BiCs3Cl6 (Fm-3m, No. 225) was studied in HSE06@PBE, where its computed Eg equals 4.86 eV.
Within HSE06@PBE, 4H-SiC (P63mc) (started as P63mc (form 2)) is found to have a computed Eg of 3.19 eV. When it is measured, the band gap is 3.26 eV (4H, below 5 K).
Within PBE+D3(BJ), ReMoS3Se (P3m1, No. 156) (+1.5% uniaxial strain along [1-100]) is found to have a V/N of 17.7 Å^3/atom.
magnesite (MgCO3) was studied in vdW-DF-cx+U, where its V/N equals 9.3 Å^3/atom. In experiments on MgCO3 (R-3c), the volume is 9.31 Å³/atom (diffraction).
Within GW (G0W0 from PBEsol), Mo2S3Se (P3m1) is found to have a computed Eg of 1.01 eV. Experimentally, Mo2S3Se (alloy, P63/mmc) has an optical gap of 1.79 eV (1 layer, photoluminescence).
Within PBEsol, Bi2Se (I4_1/amd, No. 141) (+0.5% uniaxial strain along [001]) (remark: doubtful) is found to have a near-Fermi-level density of states (DOS, window half-width ≈ 0.2 eV) of 0.427 states/eV per atom.
Within r²SCAN, tetragonal WBaO4 is found to have a V/N of 16.9 Å^3/atom.
ordered Cd0.5Zn0.5O (R3m, No. 160) (+1% biaxial strain in the (0001) plane) was studied in PBEsol0, where its computed minimum direct band gap equals 1.937 eV.
LaTaO4 (P-4m2) (on the lattice of YTaO4) was studied in PBE, where its computed minimum direct band gap equals 1.679 eV.
Within r²SCAN, Ge2ZrTiO6 (Pmm2, No. 25) (remark: doubtful) is found to have a reciprocal of the direction-averaged inverse hole effective mass of 0.657 m_e.
Within r²SCAN, Hf8Al4CN3 (P-3m1) is found to have a V/N of 15.8 Å^3/atom.
Within PBE, Ir2CoRuSi8 (P2/m, No. 10) is found to have an a-axis lattice constant of 6.979 angstrom, a lattice parameter b of 3.884 angstrom, a cell length c of 7.016 angstrom, a ρ of 7.184 g/cm^3, an average nearest-neighbor distance of 2.369 angstrom and a conventional unit-cell parameter β of 110.8 °.